Calculations on the (110) surface of LuScP2 (P4/mmm) (10.9 Å film) with PBEsol yield a calculated band gap of 0.00 eV.

Experimentally, YVO4 (I41/amd) has a band gap of 3.8 eV (zircon, single crystal, optical absorption and reflectance). Calculations on tetragonal yttrium orthovanadate (I4_1/amd, tetragonal) with RPBE yield a calculated band gap of 2.99 eV.

Calculations on a (100)-oriented surface of orthorhombic AlGaN2 (Pmn2_1, orthorhombic) (9.5 Å film) with LDA yield a calculated band gap of 2.29 eV.

With PBE0@PBE, we obtain for a freestanding sheet of B6C3SSe2 a calculated band gap of 2.44 eV.

Calculations on monoclinic La2NiO6Sn (P2_1/c, monoclinic) with PBE yield a calculated band gap of 1.17 eV.

With HSE06, we obtain for rhombohedral GST124 (R3m, rhombohedral) a calculated band gap of 0.43 eV.

With PBEsol, we obtain for a (010)-oriented surface of monoclinic Ag2Ni3Sn2 (Cm, monoclinic) (6.0 Å film) a calculated band gap of 0.00 eV.

Experimentally, bulk Mn (P4132) has a band gap of 0 eV (a metal, no gap). Calculations on a (111)-oriented surface of cubic manganese (Fm-3m, cubic) (18.2 Å film) with PBEsol (remark: doubtful) yield a calculated band gap of 0.00 eV.

Experiment gives bulk Mn2B (phase not stated) a band gap of 0 eV (a metal, no gap). With BLYP, we obtain for the (101) surface of Mn2B (I4/mcm) (4.8 Å film) (remark: doubtful) a calculated band gap of 0.00 eV.

As measured, bulk Ti2O3 (corundum, R-3c) has a band gap of 0.2 eV (approximate, semiconducting phase below 390 K). With PBEsol, we obtain for a (001)-oriented surface of Th2S3-type titanium(III) oxide (16.4 Å film) a calculated band gap of 0.00 eV.

With HSE06, we obtain for a (11-20)-oriented surface of rhombohedral Mg5S4Se (R3m, rhombohedral) (6.0 Å film) a calculated band gap of 3.86 eV.

Calculations on a freestanding sheet of monoclinic BiS3Sb3Te3 (Cm, monoclinic) (1 layer) with HSE06@PBE yield a calculated band gap of 1.21 eV.